Simulation summary

Compound & Space group & System & Method & Remark & Result & measured \\
\hline
Mg2MnPN4 & Fmm2 & - & PBEsol+DMFT & - & largest lasting moment of a d shell in the paramagnet 3.907 μB; largest instantaneous moment of a d shell 4.018 μB & - \\
GdCu2 & Imma & +3% biaxial strain in the (001) plane & GGA-PBEsol & - & lattice constant a 4.407 Å; lattice constant b 6.958 Å; lattice constant c 6.978 Å; density 8.826 g/cm³; mean distance to the nearest neighbour 2.618 Å; shortest distance from Cu to its first shell of neighbours 2.456 Å & GdCu2 (orthorhombic, distorted AlB2-type, Imma): a = 4.32, b = 6.858, c = 7.33 Å (diffraction, on the paper's own axes) \\
AsF4 & P1 & - & PET-MAD-S 1.6+D3(BJ) (machine-learned potential) & - & volume 14 Å³ per atom & - \\
CN & P-6m2 & - & r²SCAN & - & volume 6 Å³ per atom & - \\
Sc$_{2}$CrNi$_{9}$ & P4/mmm & +1.5% uniaxial strain along [001], other dimensions held & r²SCAN & - & net moment 0.1 μB per atom & - \\
SnIn$_{2}$Se$_{4}$ & R-3m & - & HSE06 & doubtful: it includes the strain energy of another functional's geometry & energy of formation -0.5 eV per atom & - \\
Al$_{7}$PSb$_{6}$ & I-4m2 & +0.5% uniaxial strain along [100] & SCAN & - & computed band gap 1.1 eV & - \\
BaAl$_{2}$In$_{2}$O$_{7}$ & P6$_{3}$/m & at 4.5 GPa & HSEsol & - & computed band gap 5.0 eV & - \\
HfPt$_{2}$Se$_{5}$Te & P3m1 & - & rVV10 & - & density of states within about 0.2 eV of the Fermi level 0.176 states/eV per atom & - \\
Sr2CrTaO6 & Fm-3m & spins alternating (001) planes & HSE06 & - & net moment 0.0 μB per atom & - \\
Fe$_{4}$IrNiGe$_{2}$ & P-4m2 & - & HISS & - & net moment 1.5 μB per atom & - \\
Fe$_{5}$Co$_{2}$Ni & R3m & +2.4% biaxial strain in the (0001) plane & HSE06 & - & density of states within about 0.2 eV of the Fermi level 0.232 states/eV per atom; spin polarisation near the Fermi level 0.33 %; largest spin moment on one atom 3.295 μB & - \\